First-principles data

hexagonal La2O2S, at 6 GPa by PET-OMat-S+D3(BJ) (machine-learned potential) => V/N 18 Å^3/atom [experiment: La2O2S (P-3m1) at ambient pressure: volume 19.70 Å³/atom (diffraction)]
C15 ZrMo2 by DFT-LDA => V/N 18 Å^3/atom [experiment: volume 18.36 Å³/atom (diffraction)]